When a nanosheet of V2O5 is calculated with GGA-PBE (remark: doubtful: the result may have an error that comes from the set-up or the analysis), the maximum first-shell bond length around vanadium is 1.869 Å.
We ran SCAN on CrB-type VB (Cmcm) (+0.75% biaxial strain in the (001) plane) and found that its mean density of states in a window of roughly ±0.2 eV centred on E_F is 0.291 states/eV per atom and its average electron speed at the Fermi level is 4.003 10⁵ m/s.
We ran r²SCAN on ThRu3Si2 (P6/mmm) ((11-20)-plane biaxial strain: +3%) and found that its volume is 16.9 Å³/atom.
When SiO2 (P6222) ((0001)-plane biaxial strain: +2.4%) is calculated with SevenNet-0 (machine-learned potential), the ΔE vs. the undeformed cell is 6.880 meV/atom and the average in-plane stress (tensile positive) is 3.268 GPa.
When rock salt NbC (Fm-3m) is calculated with PET-OMAD-S (machine-learned potential), the volume is 11.0 Å³/atom. In experiments on NbC (Fm-3m), the volume is 11.16 Å³/atom (diffraction).
When a nanosheet of YCl (under an in-plane biaxial strain of -1.2%) is calculated with PET-OMat-S (machine-learned potential), the ΔE vs. the undeformed cell is 2.055 meV/atom and the mean normal membrane stress (tension positive) is -0.923 N/m.
We ran GGA-PBE on ordered Ga0.5Al0.5P (R3m) and found that its volume is 21.2 Å³/atom.
When ordered In0.5Ga0.5As0.5Sb0.5 (P3m1) (sheared by +1.5% between the [0001] and [1-100] axes) is calculated with optB88-vdW, the ΔE vs. the undeformed cell is 0.413 meV/atom and the shear stress component is 0.301 GPa.
We ran GGA-PBEsol on L11 CoPt (R-3m) and found that its ρ_calc is 16.13 g/cc, its mean distance to the closest neighbouring atom is 2.623 Å, its cell parameter a is 2.666 Å, its lattice constant c is 12.74 Å and its shortest Pt–X distance (X any atom) is 2.623 Å. Measurements on CoPt (P4/mmm) find a density of 15.5 g/cm³ (equiatomic permanent-magnet alloy).
When TiPtS4 (P2/m) is calculated with PBE+D3(BJ), the cell parameter a is 5.444 Å, the b is 3.477 Å, the lattice constant c is 5.763 Å, the ρ_calc is 5.653 g/cc, the mean distance to the closest neighbouring atom is 2.405 Å and the β (conventional cell) is 91.81 deg.
We ran MACE-MPA-0 (machine-learned potential) on RuCo3Si4 (R3) ((0001)-plane biaxial strain: -1%) and found that its volume is 11.3 Å³/atom.
When ordered W0.5Mo0.5Se1.75Te0.25 (Cm) (+1.5% (100) biaxial strain, out-of-plane dimension fixed) is calculated with r2SCAN+rVV10, the ΔE vs. the undeformed cell is 6.477 meV/atom and the average in-plane stress (tensile positive) is 3.161 GPa.
We ran DFT-LDA on AlBN2 (P-62m) (at 1 GPa) and found that its computed bandgap energy is 2.30 eV.
When a nanosheet of BaSn3O4 (keeping the PbSn3O4 lattice) is calculated with GGA-PBE, the computed bandgap energy is 1.75 eV.
We ran GW (G0W0 from PBE) on ordered W0.5Mo0.5O3 (Pm) ((001)-plane biaxial strain: +2%) and found that its computed minimum direct band gap is 3.988 eV.
When Föppl-structure LiO ((0001)-plane biaxial strain: -0.75%) is calculated with GGA-PBEsol, the cell parameter a is 3.102 Å, the lattice constant c is 7.568 Å, the ρ_calc is 2.416 g/cc, the mean distance to the closest neighbouring atom is 1.782 Å, the shortest O–neighbor distance in the first coordination shell is 1.531 Å and the maximum first-shell bond length around oxygen is 1.531 Å. In the lab, unstrained LiO (P63/mmc) shows a = 3.142, c = 7.65 Å (experimental geometry quoted from Föppl) and a density of 2.297 g/cm³.
We ran mBJ on La2ScAlO6 (P4/mmm) (remark: doubtful) and found that its hole effective mass m_h* harmonically averaged over directions is 2.086 m_e.
We ran GGA-PBE on TiV2NbO8 (C2/m) and found that its cell parameter a is 9.348 Å, its b is 5.925 Å, its lattice constant c is 4.674 Å, its ρ_calc is 4.756 g/cc, its mean distance to the closest neighbouring atom is 1.964 Å and its β (conventional cell) is 90.34 deg.
We ran r²SCAN on CoV2RuO6 (R3) ((0001)-plane biaxial strain: +2%) and found that its cell parameter a is 5.029 Å.
We ran LAK on TiYO3 (P3m1) and found that its magnetization M is 0.20 Bohr magnetons per atom. In experiments on TiYO3 (orthorhombic GdFeO3-type perovskite, Pnma), the saturation moment per atom is 0.168 μB (single crystal, 5 K, SQUID magnetometry).
We ran GGA-PBEsol on Cs2SnF6 (Fm-3m) and found that its electron effective mass m* is 0.72 m_e.
When Al3SbAs2 (P3m1) ((0001)-plane biaxial strain: -1.5%) is calculated with PBEsol+D3, the electron effective mass m* is 0.31 m_e.
We ran GGA-PBE on TiGeSi (C2/c) and found that its mean density of states in a window of roughly ±0.2 eV centred on E_F is 0.370 states/eV per atom.
When ordered In0.25Ga0.25Al0.5P (P3m1) is calculated with GFN1-xTB (tight binding), the minimum optical phonon frequency ω_min at the Γ point (imaginary modes negative) is 48.20 cm-1.